Computed values

Formula; Space group; Method; Remark; Formation energy [eV/atom]; experiment
ZnIn2Te4; I-42m; rSCAN; doubtful: it includes the strain energy of another functional's geometry; -0.50; -
VO2(R); -; DFT (LDA); -; -2.85; formation enthalpy = -713 kJ/mol, or -2.46 eV/atom (tetragonal)
tetragonal gamma-LiAlO2; -; DFT (PBE); -; -2.72; formation enthalpy = -1190 kJ/mol (298 K, Kubaschewski's thermochemical tables)
TiNb2Al9; C2/m; DFT (PBE); doubtful: it includes the strain energy of another functional's geometry; -0.42; -